Formula  Space group  Case  measured  Method  Remark  Result
ScGe<sub>2</sub>GaSeS<sub>4</sub>  Cm, No. 8  -  -  r²SCAN  doubtful: so small a gap may close between the k-points  calculated band gap 0.10 eV
HfCuSn  P6<sub>3</sub>mc, No. 186  uniaxial [1-100] strain of +1%  -  r²SCAN  -  V/N 18.4 A^3/atom
Rh3Cu  P4/mmm  -  -  MS0  doubtful  average electron speed at the Fermi level 4.309 10⁵ m/s
ScPb<sub>2</sub>TaO<sub>6</sub>  Amm2, No. 38  -  -  r²SCAN  -  hole eff. mass (directional harmonic avg.) 0.619 m₀
BaZn3Al  I4mm  -  -  optB88-vdW  -  average DOS within approximately ±0.2 eV of the Fermi level 0.627 states/eV per atom
KTiF<sub>2</sub>Cl<sub>2</sub>  P4/mmm, No. 123  -  -  r²SCAN-L  -  E<sub>f</sub> -2.69 eV/atom
Cd<sub>3</sub>PFI<sub>2</sub>  Pm, No. 6  -  -  PBEsol  -  F-site bond length averaged over the 3 nearest neighbours 2.356 angstrom
HgCd<sub>3</sub>S<sub>2</sub>Se<sub>2</sub>  Pmm2, No. 25  -  -  PBE0  -  calculated band gap 1.81 eV
PtPdAgIn  Pmmm, No. 47  -  -  r²SCAN+SOC  -  average DOS within approximately ±0.2 eV of the Fermi level 0.216 states/eV per atom
MgAu<sub>2</sub>Ga  P4/mmm, No. 123  -  MgAu2Ga (P63/mmc): volume 17.91 Å³/atom (297 K, diffraction)  PET-OMat-S (machine-learned potential)  -  V/N 17.6 A^3/atom
MgVBr<sub>4</sub>  P2/m, No. 10  -  -  vdW-DF-cx  -  maximum local spin moment 2.616 μ_B
MnFe<sub>2</sub>Co<sub>3</sub>  P2/m, No. 10  -  -  PBEsol  -  Co-site bond length averaged over the 12 nearest neighbours 2.430 angstrom
In<sub>2</sub>Al<sub>4</sub>P<sub>3</sub>Sb<sub>3</sub>  P3m1, No. 156  (11-20)-plane biaxial strain: -1%  -  r²SCAN  -  E<sub>strain</sub> 2.105 meV/atom; ⟨σ<sub>∥</sub>⟩ (tension positive) -1.293 GPa
WMoPt<sub>2</sub>  P4/mmm, No. 123  -  -  PET-OMat-S (machine-learned potential)  -  softest optical mode frequency at q = 0 (negative if unstable) 88.35 cm-1
stannite-type CZGSe  -  uniaxial [100] strain of -2.4%  -  PBEsol  -  E<sub>strain</sub> 1.846 meV/atom; uniaxial stress (tension positive) -1.135 GPa
Ti<sub>3</sub>MnFe<sub>2</sub>  P4/mmm, No. 123  P = 2 GPa  -  PBEsol+DMFT  -  calculated band gap 0.00 eV